DFT results

Cu₃RhTi₄ (space group P4mm)
functional: SevenNet-0 (machine-learned potential)
remark: without LO-TO splitting
ω_max(Γ): 239 cm-1

GaMo₂C (space group C2/m)
functional: PBEsol
remark: doubtful: it relaxed to a cell whose proportions differ from the given one's by over 8%
cell volume per atom: 13.2 Å³/atom

ZnAg₂SiTe₄ (space group I-4)
functional: PET-OMat-S (machine-learned potential)
cell volume per atom: 30.7 Å³/atom

ScAsO₃ (space group R3m), cell parameters taken from YAsO₃
functional: PBEsol
remark: doubtful: two programs disagree under PBEsol
static ε_r: 26.2

ZnCd₂Se₃ (space group I-4m2)
functional: r2SCAN
lattice thermal conductivity at room temperature, averaged over x, y and z: 5.572 W/(m K)
lattice contribution to the thermal conductivity normal to the c axis at room temperature: 6.052 W/(m K)
isotopically pure lattice thermal conductivity κ_pure at room temperature, averaged over x, y and z: 5.701 W/(m K)
experiment: ZnCd2Se3 (alloy, P63mc): thermal conductivity 2.449 W/(m K) (295 K, photopyroelectric diffusivity and effusivity)

Li₃Na₃H₄At₂ (space group C222)
functional: AM05
remark: doubtful
average electron effective mass: 0.39 m_e

TaAgAl (space group P4/nmm)
functional: HSE06
remark: doubtful: it includes the strain energy of another functional's geometry
heat of formation: -0.09 eV atom⁻¹

GaInNSb (space group Pm), cell parameters taken from InGaNAs
functional: HSE06
density of states within about 0.2 eV of the Fermi energy: 0.229 states/eV per atom